Calculated properties

HSE06 gives Al<sub>2</sub>InTlPo<sub>4</sub> in P4/nbm a relative energy vs. I422 ordering of 0.222 meV atom⁻¹.
r2SCAN predicts that Zn<sub>4</sub>Co<sub>5</sub>Ta in P4/mmm has a ρ<sub>calc</sub> of 9.841 g/cm^3, a mean nearest-neighbour (NN) spacing of 2.521 Å, a length of lattice vector a of 3.027 Å, a lattice constant c of 13.58 Å and an average distance from the Co site to its 12 nearest neighbors of 2.647 Å.
LDA gives Ta<sub>5</sub>S<sub>8</sub> in C2/m (+1.6% biaxial strain in the (100) plane) a density of states within about 0.4 eV of the Fermi energy of 0.395 states/eV per atom.
MGGAC gives BiSr<sub>2</sub>SbO<sub>4</sub>BrCl in Pm an effective mass of electrons of 1.04 m0.
MACE-MPA-0 (machine-learned potential) gives AlInAu<sub>6</sub> in P4/mmm a K<sub>0</sub> of 113 GPa.
HSE12s gives Hf6C in P-31m a density of states within about 0.2 eV of the Fermi energy of 0.430 states/eV per atom.
GW (G0W0 from HSE06) gives B4BiAsSb2 in Amm2 (-0.8% biaxial strain in the (001) plane) a strong-absorption onset (α = 10 μm⁻¹) of 3.210 eV, a reflectance at 589 nm of 30.89 %, an index of refraction n for 589 nm light of 3.502, an optical constant k at λ = 589 nm of 0.044, an index of refraction n for 193 nm light of 2.259 and an optical constant k at λ = 193 nm of 3.298.
HISS gives CaPdPO6 in P312 a computed band gap of 0.00 eV.
LDA predicts that HgZnRb<sub>2</sub>F<sub>6</sub> in Fm-3m (remark: doubtful) has an orientationally averaged effective hole mass (harmonic average) of 0.901 m0.
r2SCAN predicts that Ni<sub>3</sub>RuGe<sub>2</sub>Si<sub>2</sub> in Amm2 has a formation energy of -0.27 eV atom⁻¹.
SevenNet-0 (machine-learned potential) gives AlInO<sub>3</sub> in Pm-3m a lowest optical phonon frequency at Γ (imaginary shown as negative) of -128.4 cm-1.
r2SCAN predicts that IrCoGe<sub>2</sub> in P2<sub>1</sub> (+1.6% uniaxial strain along [001], other dimensions held) has a density of states within about 0.2 eV of the Fermi energy of 0.344 states/eV per atom, a total energy per atom referenced to zero strain of 1.688 meV atom⁻¹ and a σ<sub>uniaxial</sub> (tensile > 0) of 2.630 GPa.
HSE06 predicts that ScO<sub>2</sub> in P4<sub>2</sub>/mnm has a computed band gap of 0.00 eV.
optB88-vdW gives C<sub>6</sub>Br<sub>4</sub>O<sub>6</sub>Ru<sub>2</sub> in C2/m (at 8 GPa) a computed band gap of 2.12 eV.
PBEsol predicts that Mo<sub>5</sub>MgSe<sub>8</sub> in F-43m has a mean atomic volume of 21.1 Å3/atom.
r2SCAN-L predicts that Y2OsPt3Si4 in P-4m2 (+2.4% biaxial strain in the (001) plane) has a density of states within about 0.2 eV of the Fermi energy of 0.304 states/eV per atom.
rev-vdW-DF2 gives Sn<sub>2</sub>InPd<sub>8</sub> in C2/m a density of states within about 0.4 eV of the Fermi energy of 0.450 states/eV per atom.
HISS predicts that Cu<sub>4</sub>Lu<sub>3</sub>YC<sub>4</sub> in Amm2 (remark: doubtful: it includes the strain energy of another functional's geometry) has a relative energy vs. I-42m ordering of 0.258 meV atom⁻¹.
WC predicts that InO in P4<sub>1</sub>2<sub>1</sub>2 has a computed band gap of 2.34 eV.
rev-vdW-DF2 gives MgCd2SnSe4 in Imm2 a reflectance at 589 nm of 38.63 %, an index of refraction n for 589 nm light of 3.662, an optical constant k at λ = 589 nm of 1.461, an index of refraction n for 193 nm light of 1.198 and an optical constant k at λ = 193 nm of 1.784.
PET-OMat-S (machine-learned potential) predicts that BiTlKH in P3m1 has a mean atomic volume of 32.2 Å3/atom.
PBEsol+D3(BJ) gives C<sub>4</sub>F<sub>6</sub> in R-3m a computed band gap of 5.48 eV.
r2SCAN gives VAg<sub>2</sub>Cl<sub>5</sub>Br in I4mm a formation energy of -0.93 eV atom⁻¹.
PET-MAD-S 1.6 (machine-learned potential) gives HgBaAsF in P4/nmm a G<sub>VRH</sub> of 19.48 GPa, a polycrystalline Young's modulus (Hill) of 50.64 GPa, an elastic constant C<sub>11</sub> of 86.67 GPa, an elastic constant C<sub>12</sub> of 19.85 GPa, an elastic constant C<sub>13</sub> of 31.64 GPa and an elastic constant C<sub>33</sub> of 48.99 GPa.
CHGNet 0.3.0 (machine-learned potential) gives O3-NaNiO2 in R-3m a mean atomic volume of 10.3 Å3/atom. As measured, NaNiO2 (C2/m) has a volume of 9.98 Å³/atom (diffraction).
HSE06 gives BaSb in C2/m (remark: doubtful: it includes the strain energy of another functional's geometry) a total energy with respect to the P-62m structure of 63.43 meV atom⁻¹.
PBEsol predicts that PbAu in P6<sub>3</sub>/mmc (on the lattice of AuSn) has an elastic constant C<sub>13</sub> of 99.59 GPa, an elastic constant C<sub>33</sub> of 182.1 GPa, an elastic constant C<sub>44</sub> of 42.29 GPa and a Poisson's ratio (Voigt–Reuss–Hill average) of 0.423.
PBEsol gives CoFeV<sub>2</sub> in P4/mmm (on the lattice of Ti2FeCo) a density of states within about 0.2 eV of the Fermi energy of 1.306 states/eV per atom, a mean Fermi speed of 2.025 10⁵ m/s, an electron spin polarization in an energy window around E<sub>F</sub> of 61.26 %, a largest local magnetic moment (spin contribution) of 1.240 Bohr magnetons, a magnetocrystalline anisotropy energy E<sub>MCA</sub> (positive favors an easy axis) of -0.008 meV atom⁻¹ and a K<sub>MCA</sub> (> 0 for an easy axis) of -0.098 MJ/m³.
LDA (VWN) predicts that Zr4GeCdC2 in P-6m2 has a computed band gap of 0.00 eV.
r2SCAN gives Mn2Co2Al7 in C2/m (-2% biaxial strain in the (001) plane) a largest Al–ligand distance in the first coordination shell of 2.823 Å and a strain along the (001) plane normal of 1.148 %.
r2SCAN+D3(BJ) gives CSe<sub>2</sub> in P4<sub>2</sub>/mnm (at 1 GPa) a computed band gap of 2.07 eV.
r2SCAN gives LaScAl4 in Pmma a density of states within about 0.4 eV of the Fermi energy of 0.512 states/eV per atom.